CdSiO3 (space group Cm), on the lattice of ZnSiO3
functional: DFT (PBE)
mean electron mass: 0.29 electron masses

Rh4SiAs (space group R-3m)
functional: PET-OMat-S (machine-learned potential)
elastic constant C44: 100.1 GPa
Poisson's ratio (Hill average): 0.349
longitudinal speed of sound in a polycrystal: 5.439 km/s
transverse speed of sound in a polycrystal: 2.618 km/s
elastic Debye temperature: 353.5 K

AuInS2 (space group P3m1)
functional: DFT (r2SCAN)
remark: doubtful: it includes the strain energy of another functional's geometry
energy of formation: -0.3 eV per atom

B2 IrTi
functional: DFT (PBE)
remark: doubtful: the cell is unstable against strain in DFT
elastic constant C11: 42.38 GPa
elastic constant C12: 307.8 GPa
elastic constant C44: 81.60 GPa

PbMg2SeTe2 (space group Imm2), +2% uniaxial strain along [010], other dimensions held
functional: DFT (r2SCAN)
calculated band gap: 1.6 eV

ordered CaMg0.5Cd0.5NI (space group Cmm2)
functional: PET-OMat-S (machine-learned potential)
volume: 27 Å³ per atom

Mg2AsI (space group R3m), +1.5% biaxial strain in the (0001) plane
functional: PET-OMAD-S (machine-learned potential)
energy relative to the unstrained cell: 3.254 meV/atom
mean in-plane stress, positive in tension: 1.127 GPa

orthorhombic Cr3C2
functional: MACE-MPA-0 (machine-learned potential)
volume: 9 Å³ per atom
experiment: volume = 8.98 Å³/atom (diffraction)

PbZnSSe (space group P3m1)
functional: rev-vdW-DF2
remark: without LO-TO splitting
top optical phonon: 249 cm⁻¹

Ru4PtCu4Al3 (space group Cm), -1% biaxial strain in the (001) plane
functional: MACE-MPA-0 (machine-learned potential)
volume: 13 Å³ per atom

ordered CsCd0.5Hg0.5F3 (space group Fm-3m)
functional: WC
calculated smallest direct gap: 1.651 eV

Ba2ScVN4 (space group P4mm), -1.2% biaxial strain in the (100) plane
functional: DFT (PBE)
density of states within about 0.2 eV of the Fermi level: 0.155 states/eV per atom
energy relative to the unstrained cell: 1.655 meV/atom
mean in-plane stress, positive in tension: -1.224 GPa

ordered Cd0.5Zn0.5O (space group P3m1)
functional: PBEsol+D3(BJ)
remark: doubtful: it includes the strain energy of another functional's geometry
energy of formation: -1.2 eV per atom

ordered Zn0.5Cd0.5SnO3 (space group R3)
functional: PBE+D3(BJ)
remark: doubtful: it includes the strain energy of another functional's geometry
energy of formation: -1.4 eV per atom

cubic Rb3Bi (space group Fm-3m)
functional: DFT (r2SCAN)
volume: 46 Å³ per atom

LaLuF6 (space group P2/m)
functional: DFT (PBEsol)
energy of formation: -4.0 eV per atom

NbW2MoSe8 (space group Pmm2), +1.5% uniaxial strain along [001]
functional: GFN1-xTB (tight binding)
volume: 19 Å³ per atom

InAl5N6 (space group Cm), +2.4% biaxial strain in the (100) plane
functional: DFT (r2SCAN)
remark: doubtful
hole mass (harmonic mean over directions): 1.154 m_e

LiLuO2 (space group I41/amd)
functional: SevenNet-0+D3(BJ) (machine-learned potential)
energy of formation: -3.2 eV per atom

Hf2ZrNbTe8 (space group P-3m1)
functional: rev-vdW-DF2
density of states within about 0.4 eV of the Fermi level: 0.424 states/eV per atom

WP2 (space group Cmc21), +1.2% uniaxial strain along [100]
functional: PET-OMAD-S (machine-learned potential)
volume: 15 Å³ per atom
experiment: unstrained WP2 (Cmc21): volume = 14.64 Å³/atom (diffraction)

Y2Pd2BiSb (space group R3m)
functional: DFT (PBEsol)
density: 8.456 g/cm³
mean distance to the nearest neighbour: 2.813 Å
lattice constant a: 4.643 Å
lattice constant c: 22.76 Å
mean distance from the Pd site to its 8 nearest neighbours: 2.844 Å

Pd2GeBi (space group Cm), at 5 GPa
functional: SevenNet-0 (machine-learned potential)
volume: 19 Å³ per atom

AuCu2Ti (space group F-43m)
functional: DFT (PBE)
energy of formation: -0.2 eV per atom

ZnSiN2 (space group P3m1)
functional: HSE06@PBE
calculated band gap: 2.2 eV

K4CdP2 (space group R-3m), +1.6% uniaxial strain along [11-20], other dimensions held
functional: DFT (r2SCAN)
remark: without LO-TO splitting
top optical phonon: 343 cm⁻¹
experiment: unstrained K4CdP2 (R-3m): highest zone-centre phonon = 355 cm⁻¹ (powder, far-infrared absorption)

MoWS4, sheet, +6% biaxial strain in its plane
functional: DFT (PBEsol)
mean distance to the nearest neighbour: 2.435 Å
height between the outermost atoms: 3.006 Å
shortest distance from S to its first shell of neighbours: 2.429 Å
longest distance from S to its first shell of neighbours: 2.452 Å

ScAg2 (space group P6/mmm), at 3 GPa
functional: DFT (PBEsol)
volume: 18 Å³ per atom

Co5Ge2Si3 (space group P4/mmm)
functional: DFT (r2SCAN)
remark: doubtful
volume: 11 Å³ per atom

In10GaSn (space group C2)
functional: MACE-MPA-0 (machine-learned potential)
shear modulus (Hill average): 2.29 GPa
Young's modulus (Hill average): 6.73 GPa
Poisson's ratio (Hill average): 0.467
longitudinal speed of sound in a polycrystal: 2.306 km/s
transverse speed of sound in a polycrystal: 0.576 km/s
elastic Debye temperature: 65.46 K

Ge7C (space group P-43m), +3% biaxial strain in the (001) plane
functional: DFT (PBEsol)
remark: doubtful
energy relative to the unstrained cell: 14.34 meV/atom

ordered RbBr0.75Cl0.25 (space group Pm-3m)
functional: MS2
remark: doubtful: it includes the strain energy of another functional's geometry
energy of formation: -1.9 eV per atom